Simulation summary

Calculations on rhombohedral Al2Zn3Te6 (R3) with PET-OMat-S (machine-learned potential) yield an elastic constant C44 of 16.21 GPa, a Poisson's ratio (Hill average) of 0.242, a longitudinal speed of sound in a polycrystal of 3.311 km/s, a transverse speed of sound in a polycrystal of 1.931 km/s and an elastic Debye temperature of 202.5 K. With PET-OMat-S (machine-learned potential), we obtain for Pt substituting for Pd in Nb2MnPd (P4/mmm) (1 in 8) a substitution energy of -0.58 eV. Calculations on neutral antisite W on the Ru sublattice (next to 8 Ru, 2 Ta and 2 W) in tetragonal Ru6WTa (P4/mmm) (supercell size: 32 atoms) with SG4 yield a density of states within about 0.4 eV of the Fermi level of 1.013 states/eV per atom. With PBEsol, we obtain for tetragonal Pd6CoSb (P4/mmm) a density of states within about 0.4 eV of the Fermi level of 1.086 states/eV per atom, a spin polarisation near the Fermi level of -43.77 % and a largest spin moment on one atom of 2.128 μB. Calculations on a neutral B interstitial in Zr2PdGe2 (P4/mbm) (30-atom cell) with r2SCAN yield a largest shift of a host atom of 0.185 Å. Calculations on trigonal Sn2TiS6 (P-31m) with r2SCAN+rVV10 (remark: doubtful: it includes the strain energy of another functional's geometry) yield a formation energy of -0.85 eV per atom. With MACE-MPA-0 (machine-learned potential), we obtain for neutral antisite Ca on the Zn sublattice (8-fold site) in trigonal Zn6Au3Ca2 (P31m) (pure-element reservoirs, 33-atom supercell) a formation energy of 0.52 eV. With r2SCAN, we obtain for a substitutional Lu impurity at the Y site (7-fold site) in rhombohedral PdIr2Y4 (R-3m) (sublattice concentration 1/16) a lattice constant a of 4.823 Å, a lattice constant c of 23.66 Å, a mean distance from the doped site to its 7 nearest neighbours of 2.932 Å and a change in volume per atom of -0.452 %. With MS1, we obtain for BaSr2Sc2O6 (I4/mmm) a theoretical widest gap near the Fermi level of 2.395 eV and a theoretical gap between filled and empty levels of 2.395 eV. Calculations on MnCo2Ni12 (C2/m) with BLYP yield a magnetic moment of 0.91 μB per atom. Calculations on a substitutional Li impurity at the K site in tetragonal AcKCl4 (P4/mmm) (sublattice concentration 1/4) with HSE06 yield a substitution energy of 0.96 eV. In the lab, undoped Ca3SiO (Pnma) shows a band gap of 0.87 eV (powder, diffuse reflectance). With HISS, we obtain for a substitutional Sn impurity at the Si site in cubic Ca3SiO (Pm-3m) (sublattice concentration 1/7) a theoretical widest gap near the Fermi level of 0.667 eV and a theoretical gap between filled and empty levels of 0.667 eV.